Within PBEsol, ZrC (Fm-3m) (with the lattice vectors of TaC) is found to have an average nearest-neighbor distance of 2.220 Å and a ⟨d_NN⟩ (Zr site, 6-fold coordination) of 2.220 Å.
Within PBEsol, gamma-TiCu (P4/nmm) (at 4.5 GPa) is found to have a computed band gap of 0.00 eV.
ScYGaN3 (P3m1) was studied in PBE (remark: doubtful: it includes the strain energy of another functional's geometry), where its formation energy from the elements equals -1.13 eV per atom.
Within SevenNet-0 (machine-learned potential), TaHfC2 (P-3m1) is found to have a c44 of 103.2 GPa, a ν (Hill average) of 0.280, a longitudinal sound speed in the polycrystalline material of 5.720 km s⁻¹, a transverse acoustic velocity v_T in polycrystalline form of 3.161 km s⁻¹ and a Debye temperature from elastic wave velocities of 454.1 K.
GeC (R-3m) (ε_biax = -1.2% in the (0001) plane) was studied in PBE+D3(BJ), where its average volume per atom equals 12.3 A^3/atom.
cristobalite-type BAsO4 (ε_biax = +0.5% in the (001) plane) was studied in r2SCAN, where its lattice strain perpendicular to the (001) planes equals -0.409 %.
Within PET-OMAD-S (machine-learned potential), CoB (Pnma) is found to have an average volume per atom of 7.5 A^3/atom. Measurements on it find a volume of 7.86 Å³/atom (diffraction).
Within PBEsol, RhAg (P3m1) is found to have an electronic density of states near the Fermi level (within about 0.2 eV) of 1.064 states/eV per atom, an average electron speed at the Fermi level of 3.387 10⁵ m/s, a direction-averaged Drude plasma frequency of 5.549 eV, an ab-plane unscreened plasma frequency of 6.016 eV, a Drude plasma frequency for light polarized along c of 4.470 eV and a ρ_0λ averaged over transport directions of 8.159 10⁻¹⁶ Ω m².